orthorhombic ordered Al$_{0.5}$In$_{0.5}$Pt (Pmm2, No. 25) / HISS / calculated band gap 0.00 eV
tetragonal MnAl (P4/mmm, No. 123), at 5 GPa / DFT (PBEsol) / lattice constant a 2.921 Å / lattice constant c 2.818 Å / density 5.660 g/cm³ / mean distance to the nearest neighbour 2.500 Å / shortest distance from Al to its first shell of neighbours 2.500 Å / longest distance from Al to its first shell of neighbours 2.500 Å; vs experiment: MnAl (τ (L1_0), P4/mmm) at ambient pressure: density 5.2 g/cm³; MnAl (τ, tetragonally distorted CsCl type, P4/mmm) at ambient pressure: a = 2.77, c = 3.54 Å
TiB (P21/m) / DFT (PBEsol) / volume 10.4 Å³/atom; vs experiment: TiB (Pnma): volume 10.67 Å³/atom (diffraction)
tetragonal Cu$_3$Sc$_3$SiSe$_8$ (P$\bar{4}$, No. 81), -3.6% biaxial strain in the (001) plane, other dimensions held / hybrid DFT (HSE06) / lowest optical phonon at the zone centre (negative if imaginary) 19.10 cm⁻¹
tetragonal CuPO$_2$ (I$\bar{4}$2d, No. 122), on the lattice of CuBO2 / MACE-MPA-0 (machine-learned potential) / lowest optical phonon at the zone centre (negative if imaginary) -534.9 cm⁻¹
NaRhO2 (R3m) / DD-r2SCANH / calculated smallest direct gap 3.259 eV; vs experiment: NaRhO2 (R-3m): band gap 1.8 eV (298 K, UV-vis diffuse reflectance)
BaHfP2O8 (P-3m1) / DFT (PBEsol) (remark: without LO-TO splitting) / top optical phonon 1187 cm-1
monoclinic Zr$_3$Ir$_6$Fe$_2$Co (C2/m, No. 12) / optB88-vdW (remark: doubtful: it includes the strain energy of another functional's geometry) / energy of mixing from ZrIr2Co and ZrIr2Fe in the P4/mmm structure -2.049 meV/atom
triclinic ordered RuOI$_{0.5}$Br$_{1.5}$ (P1, No. 1) / r2SCAN+rVV10 / density of states within about 0.2 eV of the Fermi level 0.328 states/eV per atom
tetragonal FrNa$_2$TaO$_4$ (I$\bar{4}$2m, No. 121) / HISS / calculated band gap 5.64 eV
cubic K$_2$CdF$_6$ (Fm$\bar{3}$m, No. 225) / DFT (PBEsol) / longitudinal speed of sound in a polycrystal 2.650 km/s / transverse speed of sound in a polycrystal 1.102 km/s / elastic Debye temperature 147.4 K
Mn3Sn (Pm-3m) / DFT (r2SCAN) (remark: not the ground state) / lowest optical phonon at the zone centre (negative if imaginary) 144.4 cm⁻¹